Calculated properties

DFT-HSE06 gives Mg<sub>11</sub>Mn<sub>2</sub>O<sub>13</sub> [Immm] a calculated VBM–CBM gap of 4.1 eV.
DFT-r2SCAN gives the (013) surface plane of TaAl<sub>2</sub> [Pnma] an E<sub>surf</sub> of 1.6 J/m².
DFT-r2SCAN gives Mg(BF<sub>4</sub>)F [C2/c] a calculated density of 2.66 g/cc, a signed distance to the hull of all other phases (positive above) of 16 meV per atom and a cohesive energy E<sub>c</sub> of 5.15 eV/atom.
the study of a defect (r2SCAN, along one configuration coordinate) predicts that Zr incorporated on the Ta sublattice (Zr<sub>Ta</sub>) in wolframite-type ScTaO<sub>4</sub> has a defect emission linewidth (FWHM) at T = 300 K of 0.67 eV and a Huang–Rhys parameter S of the defect center of 20.6.
r2SCAN+rVV10 predicts that the (111) surface of AgIn2I3 [Pnma] has an E<sub>surf</sub> of 0.2 J/m².
DFT-r2SCAN predicts that Lu<sub>15</sub>YV<sub>16</sub>O<sub>64</sub> [I-4m2] has a net magnetization of 0.0 μB/atom.
DFT-r2SCAN gives CaSeO3 [P21/c] a calculated density of 3.91 g/cc, a signed distance to the hull of all other phases (positive above) of -84 meV per atom and a cohesive energy E<sub>c</sub> of 4.66 eV/atom.
DFT-r2SCAN gives the (100) surface plane of ordered Zr<sub>0.75</sub>Ti<sub>0.25</sub>Ta<sub>2</sub>N<sub>4</sub> [Amm2] an E<sub>vac</sub> − E<sub>F</sub> of 4.3 eV.
DFT-r2SCAN predicts that the (01-12) surface of Hf3Fe8Ga [R3m] has an E<sub>surf</sub> of 2.3 J/m².
r2SCAN+rVV10 gives cubic antiperovskite K<sub>3</sub>OBr a net magnetization of 0.0 μB/atom.
DFT-HSE06 gives ZnSnAsP [I2<sub>1</sub>2<sub>1</sub>2<sub>1</sub>] an atomic volume of 24 Å³ per atom.
r2SCAN+rVV10 predicts that KZr<sub>2</sub>Te<sub>6</sub> [Amm2] has a B<sub>0</sub> of 38 GPa.
DFT-r2SCAN gives Sr<sub>4</sub>BiNbV<sub>6</sub>O<sub>22</sub> [P1] (remark: the magnetic order is undecided) a net magnetization of 0.1 μB/atom.
RPBE predicts that the (001) surface plane of ZrMo<sub>3</sub>B<sub>2</sub>C<sub>2</sub> [Amm2] (remark: on the ZrC side of (001), nearest to C) has a RPBE dissociative adsorption energy of N<sub>2</sub> (adjacent fragments) of -0.04 eV.
DFT-r2SCAN predicts that Mn2V3O8 [P63mc] has a maximum on-site magnetic moment of 3.87 μ_B, a magnetic polarization J of 0.00 T and an energy gain of the FM state over the most stable alternative spin configuration of -23 meV per magnetic atom.
DFT-r2SCAN predicts that CuSeO<sub>3</sub> [P-1] has a net magnetization of 0.0 μB/atom. Measurements on CuSeO3 (Pnma) find a saturation moment per atom of 0.16 μB (powder, SQUID magnetometry in 1 T).
RPA, on RPBE's structures predicts that the (130) surface of MgPd2Si [Cmcm] has a H adsorption energy (RPA) of -0.23 eV.
HSE06+D3 gives Mn(NO<sub>3</sub>)<sub>2</sub> [Pa-3] (remark: the magnetic order is undecided) a maximum on-site magnetic moment of 4.34 μ_B, a magnetic polarization J of 0.00 T and an energy gain of the FM state over the most stable alternative spin configuration of -1 meV per magnetic atom.
r2SCAN+U+rVV10 gives Ni<sub>5</sub>(TeO<sub>3</sub>)<sub>4</sub>Cl<sub>2</sub> [C2/c] an atomic volume of 15 Å³ per atom. In experiments on it, the volume is 14.85 Å³/atom (diffraction).
HSE06 with spin-orbit coupling where it matters, at 300 K gives LaSb<sub>3</sub>O<sub>9</sub> [Cmcm] a density of states effective mass for electrons m<sub>de</sub> with the HSE06 hybrid functional of 0.36 m_e.
r2SCAN+rVV10 gives the (001) surface plane of AsSe<sub>2</sub> [C2] a VBM depth below vacuum of 5.5 eV.
DFT-r2SCAN predicts that the (210) surface of ScWSi [Pnma] has an E<sub>surf</sub> of 2.1 J/m².
DFT-r2SCAN gives Zr<sub>5</sub>RuSb<sub>2</sub> [I4/mcm] an atomic volume of 22 Å³ per atom.
DFT-HSE06 gives Sr<sub>2</sub>Cu<sub>2</sub>CoO<sub>2</sub>S<sub>2</sub> [I4/mmm] a ΔE<sub>f</sub> of -1.6 eV/atom.
r2SCANh gives NdAsTe [Pnma] a calculated density of 7.02 g/cc and a signed distance to the hull of all other phases (positive above) of -56 meV per atom.
DFT-r2SCAN gives the (001) surface plane of Fe<sub>2</sub>BeSi [I4/mmm] an E<sub>surf</sub> of 2.4 J/m².
r2SCAN+rVV10 predicts that the (120) surface plane of wurtzite-stannite Ag<sub>2</sub>HgSnS<sub>4</sub> (remark: perhaps lowered by a distortion) has an E<sub>surf</sub> of 0.3 J/m².
DFT-PBEsol predicts that Hf<sub>4</sub>NbN<sub>4</sub> [I4/m] has a calculated density of 12.89 g/cc, a signed distance to the hull of all other phases (positive above) of 30 meV per atom and a DOS(E<sub>F</sub>) of 0.33 per eV per atom.
DFT-r2SCAN gives the (112) surface plane of ScPdPt<sub>6</sub> [P4/mmm] an E<sub>surf</sub> of 1.7 J/m².
DFT-r2SCAN predicts that Zr6CO [R32] has a B<sub>0</sub> of 129 GPa.
HSE06 with spin-orbit coupling where it matters, over all directions gives Ag<sub>2</sub>CdO<sub>4</sub> [I4<sub>1</sub>/amd] an average electron effective mass of 1.18 m_e.
r2SCAN+rVV10 gives LiZr<sub>2</sub>(PO<sub>4</sub>)<sub>3</sub> [P2<sub>1</sub>/c] a ΔE<sub>f</sub> of -3.0 eV/atom.